Calculated properties

[Boltzmann equation in PET-OMat, on a structure that the potential relaxed and DFT didn't] α-MnMoO4, temperature: 300 (remark: without scattering by spins): lattice thermal conductivity along the b axis at 300 K from the Boltzmann transport equation with a machine-learning potential = 1.26 W m⁻¹ K⁻¹, phonon thermal conductivity along the c axis at 300 K from the BTE with an ML potential = 1.35 W m⁻¹ K⁻¹
[the Bethe-Salpeter equation for an X-ray absorption spectrum (on r²SCAN's bands)] tetragonal MgHfN2 (space group I4_1/amd): BSE absorption cross-section at the first N K-edge peak = 1.22 Mb
[DFT-r2SCAN] BaHf(PO4)2 (space group C2/m): γ_min for Γ-point modes with ω > 50 cm⁻¹ = -3.45, Grüneisen parameter γ of the highest Γ-point mode = 0.19, dω/dP of the highest-frequency Γ-point mode = 4.13 cm⁻¹ per GPa, highest Γ-point phonon frequency without LO–TO splitting = 1201 cm^-1, frequency–pressure slope of the highest-lying Raman line = 4.13 cm⁻¹ per GPa, B (hydrostatic compression) = 54 GPa
[DFT-HSE06] tetragonal ZnSb2O6 (space group P4_2/mnm): calculated bandgap energy = 2.72 eV; vs experiment: band gap 3.35 eV (powder, UV-vis diffuse reflectance)
[r²SCAN+rVV10] CaGaGeH (space group P3m1), (01-12) surface (remark: may be polar): surface energy per unit area = 1.02 J m-2
[DFT-r2SCAN] NbWB2 (space group Amm2): enthalpy of formation = -0.64 eV/atom
[r²SCAN+U with independent particles and r²SCAN+U's gap, at long wavelengths] tetragonal Zn2Fe7O12 (space group I4_1/amd): IPA birefringence Δn(0) in the static limit = 0.002, long-wavelength refractive index (IPA) = 2.28
[DFT-HSE06] tetragonal Mg2HgCdSe4 (space group I-4): calculated bandgap energy = 2.09 eV
[r²SCAN with the gap of HSE06, with independent particles] orthorhombic BaMnS2 (space group Pnma): Im(ñ) of the film at 248 nm = 1.01, film refractive index at 248 nm = 2.25
[r²SCAN+rVV10] triclinic PdTeCl2 (space group P-1): largest eigenvalue of κ_lat (r2SCAN, phonon BTE, T = 300 K) = 3.74 W m⁻¹ K⁻¹
[DFT-r2SCAN] orthorhombic Sc7Co2Te2 (space group Imm2): maximum local moment m_max = 0.31 μ_B, Js = 0.00 T, magnitude of the spin polarization at the Fermi level = 0.00 %, FM stabilisation energy against the most favourable competing order = -8 meV per magnetic atom
[Boltzmann equation in r²SCAN+rVV10, with Ga's mass set to 114.8] monoclinic GaSbS4 (space group P2/m), temperature: 300, mass of: Ga, mass: 114.8: orientation-averaged phonon thermal conductivity at 300 K from the Boltzmann transport equation using r²SCAN and a modified mass for one element = 4.90 W m⁻¹ K⁻¹, maximum directional κL at 300 K from the r2SCAN phonon Boltzmann transport equation with one element's mass modified = 6.70 W m⁻¹ K⁻¹, κ_lat along the lowest-conductivity axis (T = 300 K, BTE, r²SCAN, mass of one atomic species changed) = 1.69 W m⁻¹ K⁻¹, κ_lat anisotropy ratio (max/min) at 300 K from the r2SCAN phonon BTE with mass substitution on a single element = 3.96, κ_lat (avg., isotopically pure, 300 K, r2SCAN-BTE, mass of one element modified) = 4.92 W m⁻¹ K⁻¹, r²SCAN BTE mode-averaged phonon linewidth normalized by frequency at 300 K with mass substitution on one element = 3.40 %
[r²SCAN+rVV10] Bi3InS6 (space group R3m): phonon mean free path at 50% cumulative lattice thermal conductivity at 300 K (BTE, r2SCAN) = 18.7 nm, isotropic average of the lattice thermal conductivity tensor at 300 K without isotopic disorder (phonon Boltzmann equation, r2SCAN meta-GGA) = 1.46 W m⁻¹ K⁻¹, τ_4ph⁻¹/τ_tot⁻¹ for heat-carrying modes (r2SCAN-BTE, T = 300 K) = 13.7 %, largest eigenvalue of κ_lat (r2SCAN, phonon BTE, T = 300 K) = 1.92 W m⁻¹ K⁻¹
[DFT-r2SCAN] PrPd2Ga (space group Pnma), (100) surface: surface energy per unit area = 1.26 J m-2
[DFT-r2SCAN] tetragonal BaCdBi2(118) slab (space group I4/mmm): surface energy per unit area = 0.47 J m-2
[DFT-r2SCAN] orthorhombic Mg2ZnS3 (space group Cmc2_1): bulk modulus B0 = 65 GPa
[DFT-PBEsol] chalcopyrite CuGaTe2 (space group I-42d), temperature: 300: c-axis lattice thermal conductivity at 300 K (BTE, PBEsol) = 12.90 W m⁻¹ K⁻¹; vs experiment: thermal conductivity 6.7 W/(m K) (300 K, less the electrons' part, lattice part)
[DFT-r2SCAN] orthorhombic Pb3O4 (space group Pbam): ε(0) = 22.9; vs experiment: Pb3O4 (P42/mbc): static permittivity 17.8 (at 400 MHz)
[HSE06, on the structure from r²SCAN+U, of the electrons alone, at long wavelengths] triclinic FeVMoO7 (space group P-1): linear birefringence = 0.141, n = 2.001
[DFT-r2SCAN] HfTaC (space group Pnma): net magnetic moment μ = 0.00 μB/atom
[DFT-r2SCAN] hexagonal Nd2Mn3Cu9As7 (space group P-6) (remark: 4f moments left out; the magnetic order is undecided): maximum local moment m_max = 4.12 μ_B, Js = 0.17 T, magnitude of the spin polarization at the Fermi level = 6 %, FM stabilisation energy against the most favourable competing order = -108 meV per magnetic atom
[DFT-r2SCAN] hcp Dy(20-21) slab (space group P6_3/mmc): work function Φ = 3.15 eV; vs experiment: Dy (A3 (hcp), P63/mmc): work function 3.09 eV (thermionic)
[DFT-r2SCAN] ZnIn5O8 (space group F-43m): 300 K resistivity of 8-nm-wide square nanowires from r2SCAN, corrected for spin-orbit interaction where applicable = 65.9 micro-ohm cm, Drude relaxation time at 300 K (r2SCAN, with any spin-orbit correction) = 20.4 fs, r2SCAN Ziman electron-phonon resistivity at 77 K, SOC-corrected where applicable = 1.07 micro-ohm cm, Drude plasma energy at the r2SCAN level, with any correction for the spin-orbit interaction = 3.05 eV, relative temperature coefficient of the electron-phonon resistivity, d(ln ρ)/dT, at 300 K = 0.489 % per K, ρ_max/ρ_min over directions (r2SCAN, SOC-corrected where applicable) = 1.00
[r²SCAN+rVV10] monoclinic SnSe3 (space group P2_1/m): bulk modulus B0 = 21 GPa
[DFT-HSE06] orthorhombic Cu3Se2S (space group Cmcm) (remark: without scattering by electrons; metallic, and in good metals electrons carry most of the heat; the lattice part leaves out scattering by electrons, so may be too high): a-axis lattice thermal conductivity at 300 K (BTE, HSE06) = 3.02 W m⁻¹ K⁻¹, lattice thermal conductivity along the b axis at 300 K from the Boltzmann transport equation with HSE06 = 3.41 W m⁻¹ K⁻¹, κL along c at 300 K (HSE06, phonon BTE) = 1.19 W m⁻¹ K⁻¹, average lattice thermal conductivity without isotope scattering at 300 K from the Boltzmann transport equation using HSE06 = 2.56 W m⁻¹ K⁻¹, HSE06 BTE lattice thermal conductivity κL in the best-conducting direction at 300 K = 3.41 W m⁻¹ K⁻¹
[r²SCAN+rVV10] tetragonal LaZnPO (space group P4/nmm): calculated density = 5.84 g/cc, signed distance to the hull of all other phases (positive above) = -113 meV per atom, cohesive energy per atom = 5.19 eV/atom
[DFT-r2SCAN] MgHg4Te5 (space group I-4m2), (101) surface: surface energy per unit area = 0.23 J m-2
[PBEsol+U+V (U and V by linear response)] triclinic Fe7Ti5O18 (space group P1), element: Fe: maximum atomic moment m_max within PBEsol+U+V = 3.90 μ_B
[an independent-particle absorption spectrum (r²SCAN, shifted to G0W0's gap)] rhombohedral BiFeO3, gap: G0W0, wavelength: 193, thickness: 500: calculated absorption onset relative to the band gap = 0.14 eV, index of refraction n for 193 nm light = 2.31, optical birefringence at 193 nm = 0.040; vs experiment: size of the birefringence 0.34 (at 550 nm, optically negative, 297 K, retardation measured on an oblique cut); BiFeO3 (R3c): refractive index 3.22 (at 600 nm, 298 K, polycrystalline film, graded-index model, spectroscopic ellipsometry)
[DFT-r2SCAN] trigonal NaGeSbTe3 (space group P3m1): enthalpy of formation = -0.36 eV/atom
[r²SCAN+rVV10] tetragonal LaBiTe (space group P4/nmm): calculated density = 8.07 g/cc, signed distance to the hull of all other phases (positive above) = -90 meV per atom, cohesive energy per atom = 4.50 eV/atom, density of states at the Fermi level = 0.14 per eV per atom
[DFT-r2SCAN] rhombohedral MnSnF6 (space group R-3), temperature: 300: τ_4ph⁻¹/τ_tot⁻¹ for heat-carrying modes (r2SCAN-BTE, T = 300 K) = 19.3 %, phonon mean free path at 50% cumulative lattice thermal conductivity at 300 K (BTE, r2SCAN) = 11.0 nm